DFT results

Q: What does DFT (PBE) give for Ag2CuBi (space group Pmm2)?
A: The formation energy per atom is 0.13 eV atom⁻¹.

Task: estimate the DFT (PBEsol) result for ScTaC2 (space group P63/mmc).
Answer: V/N 11.4 A^3/atom

Q: What does DFT (PBEsol) give for CrNi2B3 (space group Amm2)?
A: The unit-cell edge length a is 8.794 Å, the b-axis length is 2.951 Å, the unit-cell edge length c is 7.391 Å, the mass per unit volume is 6.988 g/cm^3 and the avg. NN distance rNN is 1.954 Å.

Task: estimate the DFT (PBEsol) result for BaSrPb2O6 (space group Imm2) (+3% shear strain between [100] and [010]).
Answer: E_strain 1.366 meV per atom and shear stress τ 0.998 GPa

Q: What does PBE+U give for Cu2CoInF7 (space group Imma)?
A: The formation energy per atom is -2.02 eV atom⁻¹.

Q: What does PET-OMat-S (machine-learned potential) give for Au3PdSn4 (space group P2/m) (-2% uniaxial strain along [100])?
A: The V/N is 22.9 A^3/atom.

Task: estimate the DFT (r2SCAN) result for In4Al2B2Sb3As5 (space group Pm).
Answer: formation energy per atom -0.09 eV atom⁻¹

Task: estimate the SevenNet-0 (machine-learned potential) result for MgHgO2 (space group Pmn21) (remark: without LO-TO splitting).
Answer: highest phonon wavenumber at q = 0 (without LO–TO splitting) 518 cm-1

Task: estimate the PET-OMat-S (machine-learned potential) result for LiScTa (space group P63/mmc).
Answer: formation energy per atom 0.37 eV atom⁻¹

Task: estimate the DFT (PBE) result for Sn2GePb (space group P3m1).
Answer: V/N 34.9 A^3/atom

Q: What does DFT (r2SCAN) give for BaPtP (space group P213)?
A: The V/N is 23.6 A^3/atom.

Task: estimate the MACE-MPA-0 (machine-learned potential) result for layered Li2MnO3 (space group C2/m) (+1.5% biaxial strain in the (001) plane).
Answer: E_strain 4.111 meV per atom and mean in-plane normal stress in the tension-positive convention 4.882 GPa

Task: estimate the PBE+U result for Rb2EuTa2O7 (space group Cmcm).
Answer: maximum site-projected spin moment 6.720 μ_B

Task: estimate the rev-vdW-DF2 result for ScGe2SbTe5 (space group P3m1) (+1.5% biaxial strain in the (0001) plane).
Answer: strain perpendicular to the (0001) plane -1.222 %

Q: What does DFT (PBEsol) give for Ga4P3Sb (space group Amm2) (+1% uniaxial strain along [100])?
A: The V/N is 22.6 A^3/atom.

Task: estimate the CHGNet 0.3.0 (machine-learned potential) result for GeSi15 (space group Amm2) (+1.5% biaxial strain in the (010) plane).
Answer: V/N 21.0 A^3/atom

Q: What does DFT (r2SCAN) give for NbW3S8 (space group Pmm2) (remark: doubtful: it includes the strain energy of another functional's geometry)?
A: The formation energy per atom is -0.97 eV atom⁻¹.

Task: estimate the PET-MAD-S 1.6 (machine-learned potential) result for 4H-SiC (space group P63mc) (at 6 GPa).
Answer: V/N 10.1 A^3/atom
Experiment gives SiC (24-layer polytype, R3m) at ambient pressure a volume of 10.37 Å³/atom (diffraction).

Q: What does WC give for β-cobalt monoaluminide (-2% biaxial strain in the (001) plane)?
A: The density of states within about 0.2 eV of the Fermi energy is 0.437 states/eV per atom and the ⟨vF⟩ is 2.934 10⁵ m/s.

Q: What does optB86b-vdW give for SbPbPO6 (space group P312)?
A: The calculated VBM–CBM gap is 2.50 eV.

Task: estimate the rigid-ion Morse (force field) result for Mg3ZnO4 (space group C2/m).
Answer: lowest zone-center optical phonon frequency (negative if imaginary) 171.8 cm-1

Task: estimate the DFT (PBEsol) result for L11 NiCu.
Answer: V/N 10.8 A^3/atom

Q: What does PBE+D3(BJ) give for TiMo3S8 (space group P-6m2)?
A: The V/N is 17.5 A^3/atom.

Task: estimate the DFT (PBEsol) result for lithium nitridoferrate(III) (space group Ibam) (+1% uniaxial strain along [010]).
Answer: density of states within about 0.4 eV of the Fermi energy 0.368 states/eV per atom, spin polarisation near the Fermi level -32.93 %, maximum site-projected spin moment 0.646 μ_B, E_strain 0.452 meV per atom and axial stress under uniaxial loading (tensile positive) 2.360 GPa

Task: estimate the DFT (PBEsol) result for Pb3GaPO7 (space group P63mc) (remark: doubtful: it includes the strain energy of another functional's geometry).
Answer: formation energy per atom -1.52 eV atom⁻¹

Task: estimate the PET-OMat-S (machine-learned potential) result for CoPtSi4 (space group P4/mmm).
Answer: lowest zone-center optical phonon frequency (negative if imaginary) 120.5 cm-1

Task: estimate the DFT (PBE) result for RbNbF3 (space group Pm-3m) (+2.4% uniaxial strain along [110]).
Answer: V/N 16.5 A^3/atom

Task: estimate the DFT (PBE) result for ScGaAl2N4 (space group Cm).
Answer: smallest first-neighbour distance of gallium 1.941 Å and maximum first-shell Ga–neighbour separation r_max 2.036 Å

Q: What does PBE+D3(BJ) give for Sn3S4Se2 (space group P-3m1) (-1.5% biaxial strain in the (0001) plane)?
A: The effective mass of electrons is 0.35 m_e.

Task: estimate the DFT (LDA) result for IrCo2Si6 (space group P-3m1).
Answer: formation energy per atom -0.57 eV atom⁻¹

Task: estimate the PET-OMAD-S+D3(BJ) (machine-learned potential) result for Sc2GaAlN4 (space group P3m1) (-3% biaxial strain in the (0001) plane).
Answer: V/N 11.9 A^3/atom

Q: What does DFT (PBE) give for rutile nickelous fluoride (space group P42/mnm)?
A: The calculated Eg^dir is 1.413 eV.
In the lab, NiF2 (P42/mnm) shows a band gap of 9.0 eV.